Calculated properties

## trigonal intermetallic Sc₂PdGa₃ in P3m1
DFT (r2SCAN) results
calculated E_gap: 0.00 eV

## tetragonal cesium indium sulfide CsInS₂ in I-4m2
MACE-MPA-0 (machine-learned potential) results
remark: without LO-TO splitting
ω_max(Γ): 256 cm^-1

## orthorhombic intermetallic Zr₃Mo in Immm
hybrid DFT (HSE06) results
lowest Γ-point phonon frequency excluding acoustic modes (imaginary reported as negative): -34.69 cm^-1

## Li2MgGeTe4 in I-4
DFT (r2SCAN) results
remark: without LO-TO splitting
ω_max(Γ): 328 cm^-1

## antiperovskite Mn3AgN in Pm-3m
DFT (r2SCAN) results
remark: not the ground state
enthalpy of formation: -0.34 eV atom⁻¹

## monoclinic CdHg₅Se₂Te₄ in Cm, at a pressure of 3 GPa
MACE-MPA-0 (machine-learned potential) results
remark: without LO-TO splitting
ω_max(Γ): 161 cm^-1

## tetrataenite (NiFe), +0.5% (110) biaxial strain
EAM (force field) results
strain energy: 0.781 meV atom⁻¹
average in-plane stress (tensile positive): 2.350 GPa

## K2YCoO4 in Pm
hybrid DFT (HSE06) results
calculated E_gap: 3.56 eV

## RuCuZn2 in P4/mmm
DFT (PBEsol) results
Debye temperature from elastic wave velocities: 392.6 K

## La2PtCu in Amm2
DFT (LDA) results
density of states N(E) averaged over approximately EF ± 0.2 eV: 0.941 states/eV per atom
mean Fermi speed: 3.524 10⁵ m/s

## Rb2CaCdAs2 in P-4m2
MS2 results
remark: doubtful: it includes the strain energy of another functional's geometry
enthalpy of formation: -0.69 eV atom⁻¹

## beta-Ga₂Se₃
PET-OMAD-S (machine-learned potential) results
G_VRH: 22.75 GPa
Young's modulus E in the Hill approximation: 54.79 GPa
polycrystalline Poisson's ratio ν (Hill average): 0.204
polycrystalline longitudinal sound velocity: 3.462 km s⁻¹
polycrystalline transverse sound velocity: 2.111 km s⁻¹
Debye temperature from elastic wave velocities: 239.0 K
observed: Ga2Se3 (F-43m): Young's modulus = 60.5 GPa (Berkovich nanoindentation)

## monoclinic ZnGa₂GeN₄ in Pm
DFT (PBEsol) results
mean atomic volume: 11.4 Å³/atom

## cubic intermetallic Sc₂CdIn in Fm-3m
AM05 results
enthalpy of formation: -0.42 eV atom⁻¹

## cubic ruthenium copper phosphide RuCuP in F-43m, fixed RuPdP cell
SCAN results
density of states N(E) averaged over approximately EF ± 0.2 eV: 0.505 states/eV per atom
mean Fermi speed: 6.150 10⁵ m/s

## Ag2Al5 in C2/m
HISS results
density of states N(E) averaged over approximately EF ± 0.2 eV: 0.272 states/eV per atom

## BeCuGaS3 in Cm
hybrid DFT (HSE06) results
calculated direct band gap: 2.603 eV

## monoclinic Li₃PTeSe₃ in Cm
MVS results
calculated direct band gap: 2.294 eV

## monoclinic scandium silver selenide ScAgSe₂ in C2/m, fixed ScAgS₂ cell
DFT (r2SCAN) results
mean nearest-neighbour distance: 2.533 Å
avg. NN distance at the Se site (5 neighbors): 2.675 Å

## Ca3SiO in Imma, -1% biaxial strain in the (001) plane
hybrid DFT (HSE06) results
calculated direct band gap: 0.534 eV
strain energy: 1.954 meV atom⁻¹
average in-plane stress (tensile positive): -1.525 GPa
observed: unstrained Ca3SiO (Imma): band gap = 0.87 eV (powder, diffuse reflectance)

## tetragonal intermetallic BaCa₂LaNi in P4/mmm
MACE-MPA-0 (machine-learned potential) results
enthalpy of formation: -0.07 eV atom⁻¹

## monoclinic barium tin oxide BaSnO₃ in C2/m
rVV10 results
calculated direct band gap: 1.923 eV
observed: BaSnO3 (cubic perovskite, Pm-3m): smallest direct gap = 3.1 eV (single crystal, optical transmission)

## Al2SnTe in I-42d
DFT (PBEsol) results
harmonic mean of the directional hole effective masses: 0.178 mₑ
G_VRH: 23.17 GPa
Young's modulus E in the Hill approximation: 59.41 GPa
second-order elastic constant C11: 65.86 GPa
second-order elastic constant C12: 36.35 GPa

## rhombohedral Sn₃AsO₄F₃ in R3
DFT (PBEsol) results
enthalpy of formation: -1.70 eV atom⁻¹

## BaS2 in I4/mcm
DFT (PBEsol) results
mean atomic volume: 26.4 Å³/atom
observed: BaS2 (C2/c): volume = 29.04 Å³/atom (diffraction)

## hexagonal SeO₃ in P6₃22
TM results
calculated E_gap: 0.00 eV

## layered perovskite Rb₂MgF₄, +1% [100] uniaxial strain
DD-PBE0 results
remark: doubtful: the differences between the cells may be largely numerical noise or rounding
calculated direct band gap: 12.06 eV

## monoclinic barium vanadium oxide Ba₂V₃O₉ in P2₁
r2SCAN+rVV10 results
largest on-site spin moment: 0.767 μ_B

## B3 MgSe
DFT (r2SCAN) results
maximum zone-centre phonon frequency ω_max of the modelled cell: 274.3 cm^-1

## orthorhombic Hf₂PbGeO₈ in Cmmm
DD-PBE0 results
calculated E_gap: 2.82 eV

## tetragonal intermetallic InMg₅ in P4/mmm
DFT (r2SCAN) results
basal-plane resistivity due to electron-phonon scattering at room temperature: 5.166 μΩ·cm
c-axis resistivity due to electron-phonon scattering at room temperature: 6.327 μΩ·cm
λ: 0.336
300 K electron mean free path: 17.90 nm

## trigonal cesium potassium bromide CsK₂Br₃ in P-3m1
N12 results
Debye temperature from elastic wave velocities: 142.0 K